Task: estimate the PBE result for ScInAl₂N₄ (Pm).
Answer: volume 12.9 Å³/atom

Q: What does PET-OMat-S (machine-learned potential) give for Al₃Ga₃N₄As₂ (P3m1) (+2.4% (0001) biaxial strain)?
A: The volume is 15.0 Å³/atom.

Task: estimate the PBEsol result for ZrTiSi₂ (Pmn2₁).
Answer: volume 15.9 Å³/atom

Task: estimate the rev-vdW-DF2 result for WVMo₂Te₈ (P3m1).
Answer: volume 25.3 Å³/atom

Task: estimate the PBE result for BiAl₃O₆ (Cm).
Answer: volume 12.1 Å³/atom

Experiment gives Ag (P63/mmc) a volume of 17.81 Å³/atom (diffraction).
Q: What does EAM (force field) give for hcp elemental silver (P6₃/mmc)?
A: The volume is 17.1 Å³/atom.

Q: What does PBEsol give for rubidium lead triiodide (RbPbI₃) (Pm-3m) (2 GPa)?
A: The volume is 44.0 Å³/atom.

Task: estimate the PBE+D3(BJ) result for In₂SeS (P-6m2).
Answer: volume 27.8 Å³/atom

Experimentally, unstrained VCl3 (R-3) has a volume of 22.62 Å³/atom (diffraction).
Q: What does rVV10 give for VCl3 (R-3) (+1.5% biaxial strain in the (0001) plane) (remark: not the ground state)?
A: The volume is 22.9 Å³/atom.

Q: What does PBE give for VTaO₄ (Cmmm) (-0.5% (100) biaxial strain)?
A: The volume is 11.2 Å³/atom.

Q: What does r2SCAN give for KSrWNbO₆ (F-43m)?
A: The volume is 12.7 Å³/atom.

Q: What does PBE give for Be₅ZnO₆ (Cm)?
A: The volume is 7.8 Å³/atom.

Q: What does CHGNet 0.3.0 (machine-learned potential) give for CdZnSe₂ (P-4m2)?
A: The volume is 26.6 Å³/atom.

Q: What does MACE-MPA-0 (machine-learned potential) give for HfCoNiSi₂ (I-4m2) (+3% [001] uniaxial strain)?
A: The volume is 13.7 Å³/atom.

Q: What does PBEsol give for Pt6STe5 (Cm)?
A: The volume is 21.7 Å³/atom.

Task: estimate the optB88-vdW result for K2Sr3La2O7 (Immm) (+2.4% uniaxial strain along [100]).
Answer: volume 18.8 Å³/atom

Task: estimate the PET-MAD-S 1.6 (machine-learned potential) result for La₂Ag₄AlGa (R-3m).
Answer: volume 21.9 Å³/atom

Q: What does PBE give for MgZnO2 (Pmn21) (+1% uniaxial strain along [010])?
A: The volume is 12.8 Å³/atom.

Q: What does r2SCAN give for LaNiHgSi (Cmmm)?
A: The volume is 20.6 Å³/atom.

In experiments on unstrained RuAl (Pm-3m), the volume is 13.39 Å³/atom (diffraction).
Q: What does LDA give for B2 RuAl (Pm-3m) (-3% uniaxial strain along [001])?
A: The volume is 12.8 Å³/atom.

Task: estimate the PBE result for Sb2TiAlO6 (Pmm2) (at 2.5 GPa).
Answer: volume 12.3 Å³/atom

Task: estimate the MACE-MPA-0 (machine-learned potential) result for GeSi3O8 (Immm) (+2.25% biaxial strain in the (001) plane).
Answer: volume 8.8 Å³/atom

Task: estimate the EAM (force field) result for TaWCo₆ (P4/mmm) (-2.4% (001) biaxial strain).
Answer: volume 12.2 Å³/atom

Q: What does GFN1-xTB (tight binding) give for WSSe (P3m1) (+1.6% biaxial strain in the (0001) plane)?
A: The volume is 18.3 Å³/atom.

Q: What does PBEsol give for RuPdSi₄ (R-3m)?
A: The volume is 15.3 Å³/atom.

Task: estimate the PBE result for MgCdCu₄O₆ (Cm).
Answer: volume 12.6 Å³/atom

In experiments on unstrained SiC (6-layer polytype, P63mc), the volume is 10.36 Å³/atom (diffraction).
Task: estimate the PBEsol result for 6H-silicon carbide (+2.4% (11-20) biaxial strain).
Answer: volume 10.8 Å³/atom

Task: estimate the RPBE result for Y2PtPdBi2 (R3m).
Answer: volume 26.0 Å³/atom

Q: What does GFN1-xTB (tight binding) give for WMoS₄ (P-6m2) (-2% (0001) biaxial strain) (remark: doubtful: it relaxed to a cell whose proportions differ from the given one's by over 8%)?
A: The volume is 16.7 Å³/atom.

Experiment gives Gd2O3 (Ia-3) a volume of 15.70 Å³/atom (diffraction).
Q: What does SevenNet-l3i5 (machine-learned potential) give for gadolinium(III) oxide (Gd₂O₃) (P-4m2)?
A: The volume is 16.6 Å³/atom.

In experiments on unstrained La (Fm-3m), the volume is 37.03 Å³/atom (diffraction).
Q: What does PET-OMat-S (machine-learned potential) give for hcp La (P63/mmc) (-0.8% biaxial strain in the (0001) plane)?
A: The volume is 37.2 Å³/atom.

Task: estimate the PBEsol result for Ru₄RhCo₃ (Pmm2) (-2% (001) biaxial strain).
Answer: volume 11.9 Å³/atom